DFT results

- layered hexagonal phase of GaN containing lithium at 12.5% and zirconium at 25% of the cation sites, constrained to stay flat, zero external stress, random alloy modelled by one Ga30Zr12Li6N48 SQS: r²SCAN (remark: not checked against measurements) lattice constant a 3.456 angstrom, c-axis lattice constant 4.636 angstrom
- rock salt ZnO with Na on 16.7% of the cation sites and Ga on 16.7% of the cation sites, stress-free, one quasi-random Zn32Na8Ga8O48 cell: GGA-PBEsol (remark: not checked against measurements) lattice constant a 4.291 angstrom
- polar orthorhombic (Pca21) Hf0.75Zr0.25O2 with Si on 3.12% of the cation sites, zero external stress, random alloy modelled by one Hf23Zr8SiO64 SQS: GGA-PBEsol (remark: not checked against measurements) lattice constant a 5.249 angstrom, lattice constant b 5.010 angstrom, c-axis lattice constant 5.037 angstrom
- NbAl3 in I4/mmm, D0₂₂ structure, at a hydrostatic pressure of 8 GPa: RPBE a 3.802 angstrom, c lattice constant 8.501 angstrom
- zinc blende Al0.75Sc0.25N with Zn on 2.08% of the cation sites and Zr on 2.08% of the cation sites, stress-free, one quasi-random Al34Sc12ZrZnN48 cell: r2SCAN+rVV10 (remark: not checked against measurements) lattice constant a 4.507 angstrom
- rock salt Zn0.67Mg0.33O with S on 4.17% of the anion sites, stress-free, one quasi-random Zn32Mg16O46S2 cell: r2SCAN+rVV10 (remark: not checked against measurements) lattice constant a 4.276 angstrom
- (Bi, Ta) co-doped anatase TiO2 (1 Bi_Ti + 1 Ta_Ti in 16 f.u.), most favorable arrangement found, P1 symmetry, no external stress, a ≤ b in the ideal anatase frame: r2SCAN+rVV10 (remark: not checked against measurements) a 3.783 angstrom, lattice parameter b 3.812 angstrom, c lattice parameter 9.893 angstrom, volume per f.u. 35.67 Å^3, maximum angular distortion of the unit cell from 90° 0.3 deg
- BP in F-43m: RPBE a 4.572 angstrom [experimental value: a = 4.538 Å (zinc blende, single crystal, 100 K, single-crystal XRD)]
- anion-doped polar o-Hf0.5Zr0.5O2 with 1.56% of the anion sites occupied by C and 1.56% of the O sites vacant as charge compensation, zero external stress, random alloy modelled by one Hf16Zr16CO62 SQS: LDA (remark: not checked against measurements) lattice constant a 5.174 angstrom, lattice constant b 5.016 angstrom, c-axis lattice constant 5.037 angstrom
- layered hexagonal (held flat) Al0.75Sc0.25N with Zr on 6.25% of the cation sites and compensating vacancies on 2.08% of the cation sites, clamped to the wurtzite phase's (0001) plane at +1% biaxial strain, one quasi-random Al32Sc12Zr3N48 cell: GGA-PBEsol (remark: not checked against measurements) lattice constant a 3.317 angstrom, c-axis lattice constant 4.433 angstrom
- perovskite BaTiO3 with 2 K on the Ba site and 2 Ta on the Ti site in 8 formula units, Cm (No. 8), single SQS cell at zero stress, a ≤ b ≤ c in the pseudocubic setting: LDA (remark: not checked against measurements) a 3.950 angstrom, lattice parameter b 3.950 angstrom, c lattice parameter 3.976 angstrom, volume per f.u. 62.05 Å^3, average cation–anion–cation bond angle between linked octahedra 174.2 deg, maximum angular distortion of the unit cell from 90° 0.1 deg
- Co in Fm-3m: r²SCAN a 3.511 angstrom [experimental value: a = 3.544 Å (291 K, diffraction)]
- layered hexagonal AlN with its layers held flat and As on 2.08% of the anion sites, Al48N47As periodic cell, no epitaxial constraint, relaxed lattice: r2SCAN+rVV10 (remark: not checked against measurements) lattice constant a 3.306 angstrom, c-axis lattice constant 4.187 angstrom
- layered hexagonal phase of Al0.67Sc0.33N containing zinc at 8.33% and silicon at 8.33% of the cation sites, constrained to stay flat, zero external stress, random alloy modelled by one Al24Sc16Si4Zn4N48 SQS: r2SCAN+rVV10 (remark: not checked against measurements) lattice constant a 3.428 angstrom, c-axis lattice constant 4.302 angstrom
- Pt3Ge2 in Cmcm: RPBE (remark: the lattice has imaginary phonons at 295 K in one or more functionals) a 3.5626 angstrom, lattice parameter b 12.3889 angstrom, c lattice constant 7.6925 angstrom
- rock salt Al0.67Sc0.33N with Ti on 8.33% of the cation sites and C on 8.33% of the anion sites, stress-free, one quasi-random Al28Sc16Ti4C4N44 cell: LDA (remark: not checked against measurements) lattice constant a 4.203 angstrom